Simulation summary

Calculations on Ni2WO5 (space group Cc) with r²SCAN+U yield an average volume per atom of 11 Å³ per atom.
Calculations on BiGaO2 (space group P21/c) with r²SCAN+rVV10 yield an average volume per atom of 17 Å³ per atom.
Calculations on BaVS3 (space group Cmcm) with r²SCAN+U+rVV10 yield an average volume per atom of 24 Å³ per atom. Experiment gives it a volume of 21.73 Å³/atom (diffraction).
With r²SCAN+rVV10, we obtain for BiMoS3 (space group P63mc) an average volume per atom of 21 Å³ per atom.